When Ti2SnC MAX phase in P63/mmc is calculated with optB86b-vdW, the elastic constant C33 is 273 GPa, the elastic constant C44 is 102 GPa and the elastic constant C66 is 93.0 GPa.

Experiment gives Bi2Te3 (R-3m) a C33 of 52 GPa (Brillouin scattering near the c axis), a C44 of 27.38 GPa (single crystal, 300 K, sound velocity) and a C66 of 23.35 GPa (single crystal, 300 K, sound velocity). We ran OFR2 on rhombohedral dibismuth tritelluride and found that its elastic constant C33 is 20.5 GPa, its elastic constant C44 is 13.9 GPa and its elastic constant C66 is 23.5 GPa.

When skutterudite cobalt triarsenide is calculated with LAK, the elastic constant C33 is 235 GPa, the elastic constant C44 is 86.8 GPa and the elastic constant C66 is 86.8 GPa.

In experiments on CsMnBr3 (P63/mmc), the C33 is 39.3 GPa (single crystal, 298 K, ultrasonic phase comparison) and the C44 is 2.9 GPa (single crystal, 298 K, ultrasonic phase comparison). When caesium manganese bromide in #194 is calculated with PBE+D3, the elastic constant C33 is 39.4 GPa, the elastic constant C44 is 4.2 GPa and the elastic constant C66 is 8.9 GPa.